Computed values

Q: What does SevenNet-0 (machine-learned potential) give for ordered InAs0.25Sb0.75 [P3m1]?
A: The volume per atom is 35 A^3/atom.

Q: What does SCAN+rVV10 give for Hg2SnPbS2 [Pm] (remark: doubtful: this method may have relaxed the cell to another structure than the given one)?
A: The volume per atom is 27 A^3/atom.

Task: estimate the r2SCAN result for Y2AgSn [P4/mmm].
Answer: volume per atom 25 A^3/atom

Task: estimate the r2SCAN result for NiAlAs [F-43m].
Answer: volume per atom 15 A^3/atom

Q: What does PET-MAD-S 1.6 (machine-learned potential) give for Ca6STeSe4 [C2/m]?
A: The volume per atom is 27 A^3/atom.

Q: What does EAM (force field) give for Pt3Ag2Cu [P-3m1] (+2% uniaxial strain along [11-20])?
A: The volume per atom is 15 A^3/atom.

Q: What does LDA give for YInCO [R-3m]?
A: The volume per atom is 15 A^3/atom.

Task: estimate the HSE06 result for Zn2Co2N [P4/mmm].
Answer: volume per atom 12 A^3/atom

Q: What does HSE06 give for AgCd2GaO4 [I-42m]?
A: The volume per atom is 15 A^3/atom.

Task: estimate the HSE06 result for LiScRhP [F-43m].
Answer: volume per atom 14 A^3/atom

When C (R-3m) is measured, the volume is 8.74 Å³/atom (diffraction).
Task: estimate the SCAN+rVV10 result for rhombohedral graphite (C).
Answer: volume per atom 9 A^3/atom

Q: What does LDA give for ordered HgSi0.25Ge0.75Te [P3m1]?
A: The volume per atom is 25 A^3/atom.

Measurements on YIn (Pm-3m) find a volume of 27.65 Å³/atom (diffraction).
Task: estimate the mBEEF result for B2 YIn.
Answer: volume per atom 27 A^3/atom

When NbS (P-6m2) is measured, the volume is 15.55 Å³/atom (diffraction).
Q: What does r2SCAN+rVV10 give for NbS [Cm]?
A: The volume per atom is 17 A^3/atom.

Task: estimate the LAK result for Sr2Pd [I4/mmm].
Answer: volume per atom 37 A^3/atom

When unstrained Mg2V2O7 (P-1) is measured, the volume is 12.13 Å³/atom (diffraction).
Q: What does PBEsol give for β-Mg2V2O7 (-3% biaxial strain in the (010) plane)?
A: The volume per atom is 12 A^3/atom.